Simulation summary

Task: estimate the DFT (LDA) result for Mg₃BeP₂N₆ (space group P1, no. 1).
Answer: hole mass (harmonic mean over directions) 1.254 m_e and energy of mixing from Mg2PN3 and Be2PN3 in the Cmc21 structure 37.91 meV/atom

Task: estimate the optB88-vdW result for W₂SeSTe₂ (space group Pm, no. 6).
Answer: energy of formation -0.3 eV/atom

Task: estimate the AM05 result for PtAg (space group R3̄m, no. 166) (on the lattice of PtPd).
Answer: density of states within about 0.2 eV of the Fermi level 0.382 states/eV per atom and mean Fermi velocity 8.540 10⁵ m/s

Task: estimate the PET-OMat-S (machine-learned potential) result for Pt₃Ni₂Cu (space group P4/mmm, no. 123).
Answer: energy of formation -0.1 eV/atom

Task: estimate the PET-MAD-S 1.6 (machine-learned potential) result for AgCuSn₂ (space group P4/mmm, no. 123).
Answer: lowest optical phonon at the zone centre (negative if imaginary) 17.13 cm⁻¹

Q: What does optB88-vdW give for Zn₃HgSn₈ (space group Pm3̄m, no. 221)?
A: The volume is 27 Å³/atom.

Q: What does DFT (PBEsol) give for Sr₅TeS₃Se (space group Cm, no. 8)?
A: The bulk modulus is 46 GPa.

Measurements on unstrained MgTe (F-43m) find a band gap of 3.6 eV.
Task: estimate the hybrid DFT (HSE06) result for MgTe (space group R3m) (-0.5% biaxial strain in the (0001) plane).
Answer: computed smallest direct gap 3.305 eV